Q: What does vdW-DF3-opt2 give for the WCo(10-10) surface (P6_3/mmc) (12.4 Å film)?
A: The density of states within about 0.2 eV of the Fermi level is 0.987 states/eV per atom.

Q: What does BEEF-vdW give for Hf3Si (Pm-3n)?
A: The density of states within about 0.4 eV of the Fermi level is 1.087 states/eV per atom.

Q: What does MVS give for the WSnS3Te(0 1 0) surface (Imm2) (8.7 Å film)?
A: The ionization energy is 4.99 eV.

Q: What does HSE06 hybrid DFT give for the Co4ZnGa3(11-20) surface (R-3m) (4.0 Å film)?
A: The calculated band gap is 0.00 eV.

Q: What does r2SCAN+rVV10 give for a neutral S vacancy in MoSTe (P-6m2) (54-atom cell)?
A: The mean outward shift of the defect site's first shell of neighbours is 0.147 Å and the largest shift of a host atom is 0.234 Å.

Task: estimate the r2SCAN+SOC result for the Zr5MoRh4(1 1 0) surface (P4/mmm) (9.3 Å film) (remark: doubtful).
Answer: density of states within about 0.2 eV of the Fermi level 0.714 states/eV per atom

Task: estimate the r2SCAN meta-GGA result for Pt4Ni5 (I4/mmm).
Answer: density of states within about 0.2 eV of the Fermi level 1.150 states/eV per atom, spin polarisation near the Fermi level -73.78 % and largest spin moment on one atom 0.987 μB

Q: What does r2SCAN meta-GGA give for the PbTe2(0 0 1) surface (Pnnm) (7.1 Å film)?
A: The surface energy is 0.28 J/m2.

Task: estimate the HSE06 hybrid DFT result for Sc3InS (Pm-3m).
Answer: density of states within about 0.4 eV of the Fermi level 0.492 states/eV per atom

Experimentally, Ti (P63/mmc) has a work function of 4.33 eV (clean surface in vacuum).
Q: What does SG4 give for the omega-phase titanium(10-11) surface (11.4 Å film)?
A: The work function is 3.92 eV.

Task: estimate the mBEEF result for the MgY2Au(1 1 0) surface (P4/mmm) (5.2 Å film) (remark: doubtful: it includes the strain energy of another functional's geometry).
Answer: surface energy 1.04 J/m2

Q: What does r2SCAN+SOC give for the Pt2Cu13(0 1 0) surface (P-1) (10.7 Å film)?
A: The work function is 4.65 eV.

Q: What does HSE12s give for the (001) surface of ScAgSe2 (P212121) (19.6 Å film)?
A: The ionization energy is 6.44 eV.

Task: estimate the TM result for LaAu2GaSi (P4/nmm).
Answer: density of states within about 0.2 eV of the Fermi level 0.360 states/eV per atom

Q: What does HISS give for a neutral Se(Sn) center (site 2 of 2) in TaTi2Sn2Se10 (P3m1) (45-atom cell)?
A: The density of states within about 0.4 eV of the Fermi level is 0.208 states/eV per atom.

Task: estimate the HSE06 hybrid DFT result for a Tl(Cd) center in Cu2CdSiS4 (I-42m) (1 in 5).
Answer: lattice constant a 5.532 Å, lattice constant c 10.28 Å, mean distance from the doped site to its 4 nearest neighbours 2.745 Å and change in volume per atom 1.216 %

Task: estimate the HSE12 result for In3Al2P4As (Imm2).
Answer: calculated band gap 2.23 eV

Task: estimate the MACE-MPA-0 (machine-learned potential) result for Ga2Al3BSb6 (Cm).
Answer: volume 27.9 Å³/atom

In experiments on BaAl2O4 (P6322), a = 5.224, c = 8.795 Å.
Task: estimate the HSE06 hybrid DFT result for barium aluminum oxide (P6_322).
Answer: lattice constant a 5.208 Å and lattice constant c 8.885 Å

Task: estimate the rVV10 result for Sb13SeTe21 (R3) (remark: doubtful: the moment doesn't fit the electron count, so bands are partly filled on this k-mesh).
Answer: largest spin moment on one atom 0.107 μB

In experiments on TiS3 (P21/m), the volume is 18.12 Å³/atom (293 K, diffraction).
Q: What does MACE-MPA-0+D3(BJ) (machine-learned potential) give for titanium trisulphide (Cmcm)?
A: The volume is 18.2 Å³/atom.

Q: What does N12 give for the LiTlHgTe2(0 0 1) surface (C2/m) (9.1 Å film)?
A: The ionization energy is 4.40 eV.

Q: What does HISS give for Ba3MoO6 (C2/m)?
A: The calculated band gap is 3.98 eV.

Q: What does r2SCAN meta-GGA give for Zr4HF3 (I-42m)?
A: The density of states within about 0.4 eV of the Fermi level is 0.612 states/eV per atom.

Task: estimate the r2SCAN meta-GGA result for a neutral Ge(Ni) center (next to 4 Ge and 8 Ni) in FeNi6Ge (P4/mmm) (32-atom cell, from the pure elements).
Answer: defect formation energy 1.07 eV

Task: estimate the HSE12s result for a neutral Pt(Sc) center in ScPt4Al3 (R-3m) (32-atom cell).
Answer: density of states within about 0.4 eV of the Fermi level 0.249 states/eV per atom

Q: What does DFT-LDA give for the Ti2NiAl3(10-10) surface (P6_3/mmc) (4.4 Å film)?
A: The calculated band gap is 0.00 eV.

Task: estimate the r2SCAN+SOC result for a neutral Zn(i) center in BaZn3Ga (I4mm) (25-atom cell).
Answer: density of states within about 0.4 eV of the Fermi level 0.401 states/eV per atom

Task: estimate the HSE06 hybrid DFT result for the Sc3Ru2Al(1 1 0) surface (P4/mmm) (9.1 Å film).
Answer: work function 3.95 eV

Task: estimate the HSE06 hybrid DFT result for a Sb(Si) center (site 2 of 2) in MgHgSi2As4 (I-4) (1 in 16) (remark: doubtful: the k-mesh, or the interpolation on it, may be too coarse).
Answer: substitution energy 1.60 eV

Q: What does r2SCAN meta-GGA give for the (001) surface of NiGe (P4/nmm) (9.6 Å film)?
A: The surface energy is 1.37 J/m2.

Task: estimate the PBE0-1/3 result for Sn7Ge6Si3 (Pm) (remark: doubtful: the cell isn't fully relaxed).
Answer: calculated widest gap near the Fermi level 0.790 eV and calculated gap between filled and empty levels 0.790 eV